Calculated properties

| Compound | Space group | Case | Functional | Result | experimental value |
|---|---|---|---|---|---|
| TiMo2CN2 | I4mm | - | DFT (r2SCAN) | V/N 10.2 Å³/atom | - |
| Ag2CdVTe4 | I-42m, tetragonal | - | optB86b-vdW+SOC | electronic DOS in a window of about ±0.2 eV centered on the Fermi energy 0.421 states/eV per atom; maximum local spin moment 1.276 μB; maximum magnitude of the site-projected orbital moment 0.024 μB | - |
| Cs2K2Mg4SbAs3 | I4mm, tetragonal | +1.5% biaxial strain in the (001) plane | optB88-vdW | calculated min. direct gap 1.041 eV | - |
| L11 PdAg | R-3m, rhombohedral | - | DFT (r2SCAN) | electronic DOS in a window of about ±0.2 eV centered on the Fermi energy 0.441 states/eV per atom; average Fermi velocity 6.899 10⁵ m/s; polarization-averaged intraband plasma energy 6.431 eV; Drude ħω_p (ab-plane component) 6.604 eV; Drude ħω_p (c-axis component) 6.070 eV; directionally averaged resistivity–mean free path product 9.472 10⁻¹⁶ Ω m² | - |
| Ti3MoNi2 | P4/mmm, tetragonal | - | HSEsol | V/N 13.8 Å³/atom | - |
| Mg6Ir2Cu | P-3m1, trigonal | - | DFT (LDA) | calculated energy band gap 0.00 eV | - |
| Ga2AlP2As | I-4m2, tetragonal | - | DFT (r2SCAN) | harmonic mean of the directional hole effective masses 0.249 m_0 | - |
| cesium bisulfide | R3m, rhombohedral | - | HSE06+BSE | binding energy of the lowest zero-momentum exciton 0.887 eV; E_opt (first bright exciton) 3.347 eV; n(589 nm) with excitonic effects 1.896 | - |
| ordered Mg0.25Cd0.75Te | P-4m2, tetragonal | - | DFT (r2SCAN) | V/N 34.9 Å³/atom | - |
| Cs2SnClBr5 | I4mm | on the lattice of Cs2GeClBr5 | SCAN | calculated energy band gap 1.98 eV | - |
| GaAl3N3P | Amm2, orthorhombic | - | BEEF-vdW | V/N 13.1 Å³/atom | - |
| beryllium selenide | P42/mnm, tetragonal | +1% uniaxial strain along [001] | GFN1-xTB (tight binding) | V/N 18.0 Å³/atom | - |
| strontium zincate | R-3m, rhombohedral | -2.4% biaxial strain in the (0001) plane | DFT-PBEsol | V/N 17.8 Å³/atom | unstrained SrZnO2 (Pnma): volume 13.90 Å³/atom (diffraction) |
| RbKAlF5 | Pmmm, orthorhombic | - | hybrid DFT (HSE06) | calculated energy band gap 8.48 eV | - |
| Nb5Ag | Cmmm, orthorhombic | - | hybrid DFT (HSE06) | electronic DOS in a window of about ±0.2 eV centered on the Fermi energy 0.726 states/eV per atom | - |
| V3GaO8 | Cm | -3.6% uniaxial strain along [010] | r2SCAN+D3(BJ) | magnetization M 0.17 μ_B/atom | - |